Ga3InPAs3 [R3m], +1% [1-100] uniaxial strain / r²SCANh / calculated minimum direct energy gap: 0.946 eV / energy relative to the unstrained structure: 0.831 meV atom⁻¹ / uniaxial stress (+ tensile, − compressive): 1.139 GPa
ordered Hf0.5Ti0.5B2 [P6/mmm], (1,1) superlattice / DFT (LDA) (remark: doubtful: the average over energy may be far from the value at the Fermi level itself, and can even change the other way) / average DOS within approximately ±0.4 eV of the Fermi level: 0.122 states/eV per atom
Mo4W3Ta [Pmmm] / WC (remark: doubtful: it includes the strain energy of another functional's geometry) / formation energy: -0.1 eV/atom
Zn3Cd2SSe4 [R3m] / DFT (LDA) / calculated band gap: 0.5 eV
Al5Ga2As5Sb2 [R3m] / PET-OMat-S (machine-learned potential) (remark: without LO-TO splitting) / highest phonon wavenumber at q = 0 (without LO–TO splitting): 364 cm⁻¹
stannite SnCdCu2Se4 [I-42m], +4.5% [001] uniaxial strain / BLYP+D3 / energy relative to the unstrained structure: 4.238 meV atom⁻¹ / uniaxial stress (+ tensile, − compressive): 1.399 GPa
ZnAu [P-6m2], keeping the AuAl lattice / DFT-PBEsol / average DOS within approximately ±0.2 eV of the Fermi level: 0.391 states/eV per atom
InZnAsSe [R3m], -1% biaxial strain parallel to (0001) / DFT-HSE06 / strain perpendicular to the (0001) plane: 0.600 %
Mo2V [P-3m1] / DFT-r2SCAN / calculated band gap: 0.0 eV
scheelite-type VScO4 / HSEsol / calculated band gap: 3.9 eV; vs lab value: VScO4 (I41/amd): optical gap = 3.49 eV (77 K, lowest band of the luminescence excitation spectrum)
Cs3F2Cl [P-3m1] / DFT-r2SCAN / calculated minimum direct energy gap: 5.559 eV
AlLiC [F-43m] / DFT-PBEsol (remark: doubtful: two programs disagree under PBEsol) / formation energy: -0.1 eV/atom
Li3Te2 [P-3m1] / r²SCAN+D4 / calculated band gap: 0.0 eV
GeF4 [I-43m], at 3 GPa / vdW-DF3-opt1 / lowest zone-center optical phonon frequency (negative if imaginary): 153.2 cm⁻¹
ZnMg3Si2O8 [R-3m] / DFT-PBEsol (remark: without LO-TO splitting) / highest phonon wavenumber at q = 0 (without LO–TO splitting): 808 cm⁻¹
Pb5SnS4Se2 [P-3m1], +1.2% biaxial strain in the (11-20) plane / SevenNet-l3i5 (machine-learned potential) / atomic volume: 28 Å³ per atom
ordered Hf0.5Zr0.5N [I41/amd] / DFT-r2SCAN / formation energy: -1.9 eV/atom
ScGe [P21/m] / DFT-PBEsol / atomic volume: 19 Å³ per atom
Ba2TlSbO6 [I4/m], at 12 GPa / DFT (LDA) / atomic volume: 13 Å³ per atom
Ba4SrO5 [I4/m], +1.12% shear strain between [110] and [001] / MN15 / calculated band gap: 4.9 eV
vaterite CaCO3 (Ama2 model) / DFT-PBEsol / atomic volume: 12 Å³ per atom; vs lab value: volume = 12.22 Å³/atom (diffraction)
V2MgS4 [C2/m] / DFT-PBEsol / atomic volume: 16 Å³ per atom
Ga5N3As2 [R3m], at p = 5 GPa / HISS / calculated band gap: 0.0 eV
LiInTe2 [P-3m1], -1.5% uniaxial strain along [11-20] / DFT-HSE06 / atomic volume: 27 Å³ per atom
NiPtAl2 [P4/mmm] / DFT-PBEsol / average DOS within approximately ±0.2 eV of the Fermi level: 0.415 states/eV per atom / average band velocity magnitude at EF: 6.594 10⁵ m/s
Ga2HgS2Se2 [C2], strained +3% in shear between [100] and [010] / DFT-HSE06 / calculated band gap: 2.1 eV
PdBa2H4 [I4/mmm] / DFT-PBEsol (remark: doubtful: two programs disagree under PBEsol) / harmonic mean of the directional hole effective masses: 2.604 m₀
HgPb4S5 [R-3m] / DFT-HSE06 / formation energy: -0.5 eV/atom
Al2ZnY3 [P4/mmm] / DFT-PBEsol (remark: without LO-TO splitting) / highest phonon wavenumber at q = 0 (without LO–TO splitting): 240 cm⁻¹
NiAs-type ScTe [P63/mmc], +1% uniaxial strain along [1-100] / DFT-PBEsol (remark: doubtful) / average band velocity magnitude at EF: 3.075 10⁵ m/s
CuRhS2 [P-3m1] / DFT-PBEsol / atomic volume: 15 Å³ per atom
LaMnSi2 [Cmcm] / SOGGA / average DOS within approximately ±0.2 eV of the Fermi level: 0.418 states/eV per atom / spin polarisation near the Fermi level: -19.10 % / largest single-site spin moment (m_max): 1.874 μ_B; vs lab value: ordered moment = 2.07 μB (TbFeSi2 type, for Mn, neutron diffraction)